Calculated properties

Within DFT-r2SCAN, Th5Be4Ga2Ge2Si3 (space group P3m1) is found to have a mean atomic volume of 20.1 A^3/atom. Within DFT-r2SCAN, monoclinic Ag4Hg4V3O16As (space group Pm) is found to have a mean atomic volume of 14.2 A^3/atom. cubic V4AlMgO8 (space group F-43m) was studied in DFT-r2SCAN, where its mean atomic volume equals 10.2 A^3/atom. Within r2SCAN+rVV10, monoclinic AlRbTe2 (space group C2/c) is found to have a mean atomic volume of 37.6 A^3/atom. Within HSE06+D3, SnSi35C36 (space group P3m1) is found to have a mean atomic volume of 10.2 A^3/atom. Within DFT-r2SCAN, tetragonal Pd3Ni5 (space group P4/mmm) is found to have a mean atomic volume of 12.3 A^3/atom. monoclinic IrSiSe (space group P2_1/c) was studied in DFT-r2SCAN, where its mean atomic volume equals 17.1 A^3/atom. orthorhombic Ti8Cu6LaO24 (space group Pmmm) was studied in DFT-r2SCAN, where its mean atomic volume equals 10.3 A^3/atom. trigonal Al3AsS3 (space group P3m1) was studied in r2SCAN+rVV10, where its mean atomic volume equals 20.4 A^3/atom. Within r2SCAN+rVV10, orthorhombic Si2Se3S (space group I2_12_12_1) is found to have a mean atomic volume of 24.0 A^3/atom. Within r2SCAN+rVV10, orthorhombic HgBe4Ta2Hf10Si8Te4 (space group Cmmm) is found to have a mean atomic volume of 19.0 A^3/atom. orthorhombic Mn2GeTe4 (space group Pnma) was studied in r2SCAN+rVV10, where its mean atomic volume equals 28.7 A^3/atom. trigonal Si5O25As6 (space group P-31c) was studied in DFT-r2SCAN, where its mean atomic volume equals 13.4 A^3/atom. monoclinic SiO2 (space group C2) was studied in r2SCAN+rVV10, where its mean atomic volume equals 14.7 A^3/atom. Experiment gives SiO2 (P3221) a volume of 12.58 Å³/atom (298 K, diffraction). tetragonal AgZnSiO5B (space group I-4) was studied in DFT-r2SCAN, where its mean atomic volume equals 15.0 A^3/atom. cubic Ta2KRbO6 (space group Fm-3m) was studied in DFT-r2SCAN, where its mean atomic volume equals 12.9 A^3/atom.